Simulation summary

Task: estimate the r²SCAN result for a (010) slab of monoclinic NbYO<sub>4</sub> (space group P2/c, monoclinic) (t<sub>film</sub> = 10.8 Å).
Answer: electron affinity (EA) 3.73 eV

Q: What does AM05 give for a (010) slab of monoclinic GaAlAs<sub>2</sub> (space group Cm, monoclinic) (t<sub>film</sub> = 6.0 Å)?
A: The E<sub>vac</sub> − E<sub>VBM</sub> is 5.25 eV.

Task: estimate the PBEsol result for the neutral Si vacancy (site 4 of 6) in trigonal Si<sub>6</sub>Ge<sub>5</sub>Sn (space group P3m1, trigonal) (supercell of 36 atoms) (remark: doubtful: the moment doesn't fit the electron count, so bands are partly filled on this k-mesh).
Answer: M<sub>tot</sub> per cell 0.666 μB and highest spin magnetic moment among all atomic sites 0.111 μB

Q: What does PBEsol give for a (110) slab of orthorhombic SnSiO<sub>4</sub> (space group C222<sub>1</sub>, orthorhombic) (t<sub>film</sub> = 15.3 Å)?
A: The γ<sub>surf</sub> is 0.51 J m⁻².

Task: estimate the SevenNet-0 (machine-learned potential) result for hexagonal SnFe<sub>3</sub> (space group P6<sub>3</sub>/mmc, hexagonal).
Answer: volume per atom 13.9 A^3/atom
Measurements on it find a volume of 13.98 Å³/atom (diffraction).

Task: estimate the HSE06 result for a neutral Cs vacancy (8-fold site) in Cs3NbO8 (space group I-42m) (48-atom cell).
Answer: computed width of the largest electronic gap close to E<sub>F</sub> 4.097 eV, computed energy of the lowest unoccupied state relative to the highest occupied state 0.000 eV, M<sub>tot</sub> per cell 1 μB and highest spin magnetic moment among all atomic sites 0.100 μB

Task: estimate the LDA result for monoclinic Ta<sub>2</sub>YLaO<sub>8</sub> (space group C2, monoclinic).
Answer: avg. distance from Ta to its 4 NNs 1.892 Å

Task: estimate the r²SCAN result for rhombohedral GaP (space group R-3m, rhombohedral).
Answer: formation energy per atom -0.36 eV atom⁻¹
Experiment gives GaP (cubic, F-43m) a formation enthalpy of -102 kJ/mol.

Q: What does PBE give for a Cd atom occupying a Ca lattice site in 6R-CaSi<sub>2</sub> (substitution level 1/8)?
A: The energy of substitution is 2.06 eV.

Q: What does PBEsol give for a (001) slab of cubic WGe (space group P2<sub>1</sub>3, cubic) (t<sub>film</sub> = 5.0 Å)?
A: The N(E) within ~0.2 eV of E<sub>F</sub> is 0.552 states/eV per atom.

Q: What does HSE06 give for a (001) slab of monoclinic TiZrO<sub>4</sub> (space group P2/c, monoclinic) (t<sub>film</sub> = 5.1 Å)?
A: The E<sub>vac</sub> − E<sub>VBM</sub> is 6.89 eV.

Q: What does BLYP give for monoclinic Ti<sub>2</sub>GeSi<sub>3</sub> (space group C2, monoclinic)?
A: The N(E) within ~0.2 eV of E<sub>F</sub> is 0.362 states/eV per atom.

Q: What does PBEsol give for the neutral C vacancy (site 4 of 4) in tetragonal Si<sub>2</sub>C<sub>3</sub> (space group I-4m2, tetragonal) (supercell of 50 atoms)?
A: The computed width of the largest electronic gap close to E<sub>F</sub> is 0.700 eV and the computed energy of the lowest unoccupied state relative to the highest occupied state is 0.700 eV.

Q: What does PBEsol give for a Sn atom occupying an As lattice site in tetragonal CuZrSiAs (space group P4/nmm, tetragonal) (substitution level 1/8)?
A: The N(E) within ~0.4 eV of E<sub>F</sub> is 0.215 states/eV per atom.

Q: What does PBEsol give for a Zr atom occupying an Y lattice site in elpasolite YNaRb<sub>2</sub>F<sub>6</sub> (substitution level 1/4)?
A: The M<sub>tot</sub> per cell is 0.947 μB and the highest spin magnetic moment among all atomic sites is 0.370 μB.

Task: estimate the SevenNet-l3i5 (machine-learned potential) result for a neutral P antisite on the In site in zinc blende InP (space group F-43m, cubic) (P-rich limit, 32-atom supercell).
Answer: formation energy 1.06 eV